ordered Cd0.6Zn0.4Te (R3m) | mBJ | theoretical smallest direct gap 1.802 eV; vs experiment: Cd0.6Zn0.4Te (alloy, F-43m): band gap = 1.84 eV (film, 4.5 K, exciton photoluminescence plus binding energy)